Simulation summary

Q: What does PW91 give for neutral In_P in InAlPAs [No. 160] (28-atom host supercell, chemical potentials taken from the elemental phases) (remark: doubtful: it includes the strain energy of another functional's geometry)?
A: The formation energy is 3.6 eV.

Q: What does WC give for Ru2CoCuAl2 [Cmmm]?
A: The total magnetic moment per atom is 0.3 μ_B/atom.

Task: estimate the rSCAN result for Mg3TeO6 [R-3] (remark: doubtful: it includes the strain energy of another functional's geometry).
Answer: formation enthalpy -2.4 eV atom⁻¹

Q: What does DFT-r2SCAN give for Pb substituting for Al (site 1 of 2) in InGaAlAs3 [Pm] (1 in 4)?
A: The unit-cell parameter a is 7.212 Å, the lattice constant b is 4.171 Å, the cell length c is 10.16 Å, the doped-site bond distance d_avg, averaged over the 4 nearest neighbours is 2.762 Å and the volume change per atom is 3.705 %.

Q: What does DFT-PBEsol give for O_C (site 1 of 4) in HfTa4NbC6 [No. 10] (on 1 of 12 sublattice sites)?
A: The unit-cell parameter a is 5.484 Å, the lattice constant b is 3.165 Å, the cell length c is 7.732 Å, the doped-site bond distance d_avg, averaged over the 6 nearest neighbours is 2.337 Å and the volume change per atom is 0.293 %.

Q: What does HSE06@PBE give for the (0001) surface of beta-Si3N4 [P63/m] (7.2 Å film)?
A: The ionisation energy is 6.6 eV.

Task: estimate the DFT-r2SCAN result for the (11-20) facet of β-Zr2N2S (5.4 Å thick film).
Answer: E_vac − E_CBM 4.7 eV

Q: What does DFT-PBEsol give for the (100) facet of HfZrO4 (HZO) [No. 59] (5.4 Å thick film)?
A: The theoretical band gap is 2.6 eV.

Task: estimate the HSE06@PBE result for K4HfCS6 [No. 44].
Answer: theoretical band gap 3.0 eV

Q: What does DFT (LDA) give for neutral V_C (site 2 of 2) in 4H-germanium carbide [No. 186] ((0001)-oriented, in-plane biaxial strain of -2%, supercell size 32 atoms) (remark: doubtful)?
A: The total spin moment m_s of the cell is 0.429 Bohr magnetons and the largest on-site spin moment is 0.099 Bohr magnetons.

Task: estimate the PET-OMat-S (machine-learned potential) result for Zn substituting for Pt in Ti2VPt [Fm-3m] (1 in 8).
Answer: ΔE_sub 2.0 eV

Task: estimate the rev-vdW-DF2 result for the (110) facet of CuScSe2 [No. 122] (6.0 Å thick film) (remark: doubtful: it includes the strain energy of another functional's geometry).
Answer: specific surface energy 0.5 J/m^2

Q: What does DFT-r2SCAN give for CdZn2S2Se [No. 119]?
A: The formation enthalpy is -0.9 eV atom⁻¹.

Q: What does SevenNet-0 (machine-learned potential) give for Ga4YInAl4N10 [No. 6]?
A: The formation enthalpy is -0.6 eV atom⁻¹.

Q: What does r²SCAN+rVV10 give for Br_S (site 2 of 3) in WMoS3Te [No. 156] (+3% biaxial strain in the (0001) plane (indexed on the ordered cell), 1 in 12) (remark: doubtful: it includes the strain energy of another functional's geometry)?
A: The ΔE_sub is 1.6 eV.

Q: What does revPBE give for Mg2ZnO3 [No. 10]?
A: The theoretical largest spacing between adjacent energy levels near the Fermi level is 3.004 eV and the theoretical occupied-unoccupied gap is 3.004 eV.

Task: estimate the PBE+D3(BJ) result for SnPtS2Se2 [No. 10].
Answer: unit-cell parameter a 5.424 Å, lattice constant b 3.734 Å and cell length c 6.403 Å

Q: What does DFT-PBEsol give for a neutral Hf-on-V antisite in C15 HfV2 [Fd-3m] (24-atom cell, V-rich)?
A: The formation energy is 0.6 eV.

Task: estimate the PET-MAD-S 1.6 (machine-learned potential) result for neutral V_Nb in NbSF2 [No. 123] (32-atom host supercell, chemical potentials taken from the elemental phases).
Answer: formation energy 0.9 eV

Task: estimate the DFT-PBEsol result for I_Se (site 1 of 3) in Hf2ZrSe6 [No. 164] (on 1 of 24 sublattice sites) (remark: doubtful: it includes the strain energy of another functional's geometry).
Answer: ΔE_sub 0.4 eV

Q: What does DFT-r2SCAN give for Si6C4SnGe [No. 1]?
A: The volume is 14 Å³/atom.

Task: estimate the DFT-PBE result for the (010) facet of HfZr2CN2 [No. 44] (6.9 Å thick film).
Answer: electron work function 2.6 eV

When HgTe (F-43m) is measured, the volume is 33.85 Å³/atom (diffraction).
Q: What does Stillinger-Weber (force field) give for HgTe (mercuric telluride) [No. 216]?
A: The volume is 34 Å³/atom.

Q: What does DFT-PBE give for the (001) facet of monoclinic InGaO3 [No. 12] (11.9 Å thick film)?
A: The specific surface energy is 1.3 J/m^2.

Task: estimate the revPBE result for the (010) facet of TiNbSiGe [No. 8] (9.1 Å thick film).
Answer: density of states within about 0.2 eV of the Fermi energy 0.533 states/eV per atom

Q: What does DFT-PBE give for Ga2Al3 [No. 12]?
A: The volume is 17 Å³/atom.

Task: estimate the r²SCAN+D3(BJ) result for a nanosheet of TaVS5 [No. 25] (1 monolayer).
Answer: density of states within about 0.2 eV of the Fermi energy 0.205 states/eV per atom

Measurements on undoped LiF (Fm-3m) find a band gap of 13.7 eV (single crystal, optical absorption).
Task: estimate the DFT-PBE result for neutral Li_i in LiF (lithium fluoride) (simulation box of 54 atoms).
Answer: theoretical largest spacing between adjacent energy levels near the Fermi level 8.756 eV and theoretical occupied-unoccupied gap 0.000 eV

Task: estimate the DFT (LDA) result for a nanosheet of BiSbSe3 [No. 160] (2-layer-thick film).
Answer: ionisation energy 5.6 eV

Q: What does PBE+D3(BJ) give for a nanosheet of BiTeI (bismuth telluride iodide) (+0.75% in-plane biaxial strain) (remark: doubtful)?
A: The E_vac − E_CBM is 4.3 eV.

Q: What does revPBE give for the (11-20) surface of CuGaOS [P3m1] (3.5 Å film)?
A: The theoretical minimum direct band gap is 1.867 eV.

Q: What does rev-vdW-DF2 give for a (110) film of Ac (about 10 Å thick, with Pb for the outermost Ac) (remark: doubtful)?
A: The density of states within about 0.2 eV of the Fermi energy is 1.364 states/eV per atom.